Within DFT-r2SCAN, rutile GeO2 is found to have a D_calc of 6.22 g/cc, an energy relative to competing phases of -472 meV per atom and a cohesive energy of 5.00 eV atom⁻¹. Experimentally, it has a density of 6.3 g/cm³ (tetragonal) and a cohesive energy of 340.9 kcal/mol (rutile).
The Li_i defect in rhombohedral ordered Hg0.5Cd0.5Te (space group R3m, #160) was studied in r²SCAN+rVV10, where its binding energy of an extra lithium atom to the host lattice equals 0.60 eV, its insertion voltage for a single Li atom equals 0.60 V, its lattice volume expansion due to a single lithium interstitial equals 19.3 Å³ and its ΔM_tot of the cell on adding one Li atom equals 0.00 μB.
Within a fit to the RPA's screening (on r²SCAN's bands), ScBO3 (space group C2/c) is found to have a reciprocal screening length of 1.47 Å⁻¹.
The (11-20) surface of Zn2InGaO5 (space group R3m) was studied in DFT-r2SCAN, where its adsorption energy E_ads of CO on a surface metal or metalloid cation equals -0.48 eV.
hexagonal RaS3Ta (space group P6_3/mmc, #194) was studied in r²SCAN+rVV10, where its D_calc equals 6.94 g/cc, its energy relative to competing phases equals -51 meV per atom, its cohesive energy equals 5.62 eV atom⁻¹ and its D(EF) equals 0.25 per eV per atom.
trigonal CrO6SbTh (space group P-31c, #163) was studied in r²SCAN+U, where its D_calc equals 7.13 g/cc and its energy relative to competing phases equals 22 meV per atom.
Within DFT-r2SCAN, T2-Al2C2Mg (space group P-3m1, #164) is found to have a D_calc of 2.98 g/cc, an energy relative to competing phases of -35 meV per atom and a cohesive energy of 5.01 eV atom⁻¹.
tetragonal Al3TaZr4 (space group I4/mcm, #140) was studied in DFT-PBEsol, where its average vacancy-set energy equals 2.52 eV.
orthorhombic Bi4O12Zr3 (space group Ccc2, #37) was studied in DFT-HSE06, where its formation energy from the elements equals -2.25 eV atom⁻¹.
cubic Ga16Hf6Pd7 (space group Fm-3m, #225) was studied in DFT-r2SCAN, where its magnetic moment equals 0.00 Bohr magnetons per atom.
orthorhombic CuHf2N (space group Cmcm, #63) was studied in DFT-HSE06, where its calculated band gap equals 0.00 eV.
rhombohedral C16Hf32N (space group R-3m, #166) (NSP calculation) was studied in DFT-r2SCAN, where its D_calc equals 12.55 g/cc, its cohesive energy equals 7.55 eV atom⁻¹ and its D(EF) equals 0.497 per eV per atom.
Within DFT-r2SCAN, tetragonal In2NSr4 (space group I4_1/amd, #141) is found to have a modulus of rigidity (G) of 26 GPa and a Young modulus of 62 GPa.
Within r²SCAN+rVV10, beta-GeS2 (space group P2_1/c, #14) is found to have a modulus of rigidity (G) of 11 GPa and a Young modulus of 27 GPa. In the lab, GeS2 (amorphous) shows a shear modulus of 8.9 GPa and a Young's modulus of 20 GPa.
tetragonal Ho2InPd2 (2 1 0) (space group P4/mbm, #127) was studied in DFT-r2SCAN, where its work function φ equals 4.01 eV.
Within r²SCAN+rVV10, α-CTa2 is found to have a volume of 13.7 Å^3/atom. When it is measured, the volume is 13.77 Å³/atom (293 K, diffraction).
orthorhombic AsGa8P7Se32 (0 1 3) (space group I222, #23) was studied in r²SCAN+rVV10, where its surface energy per unit area equals 0.34 J m⁻².
trigonal K2O3Te (space group P-3, #147) was studied in DFT-HSE06, where its volume equals 20.6 Å^3/atom. Experimentally, K2O3Te (P-3) has a volume of 20.11 Å³/atom (diffraction).
monoclinic CaFeLaO6Sn (space group Pc, #7) was studied in HSE06 (on a learned potential's structures, which DFT didn't relax again where its forces were small, with any size correction from that potential's own relaxations, and in HSE06's lattice) (remark: here with no correction for the supercell's size), where its HSE06 migration energy for vacancy-mediated O diffusion along the most favorable pathway equals 0.73 eV.
cubic Ba2NiO6W (space group Fm-3m, #225) was studied in DFT-HSE06, where its formation energy from the elements equals -2.51 eV atom⁻¹.
cubic AlCGd3 (space group Pm-3m, #221) was studied in DFT-r2SCAN, where its calculated band gap equals 0.00 eV.
hexagonal B53Y27Zn (space group P-6m2, #187) was studied in DFT-r2SCAN, where its calculated band gap equals 0.00 eV.
CdGeP2 chalcopyrite was studied in derived from HSE06, and from the study of doping limits (r²SCAN, against HSE06's band edges), where its width of the Fermi-level window between the doping limits equals 1.74 eV.
Within HSEsol, cubic Ag7Br48Cs16Nd8Tl (space group Fm-3m, #225) is found to have a formation energy from the elements of -1.75 eV atom⁻¹.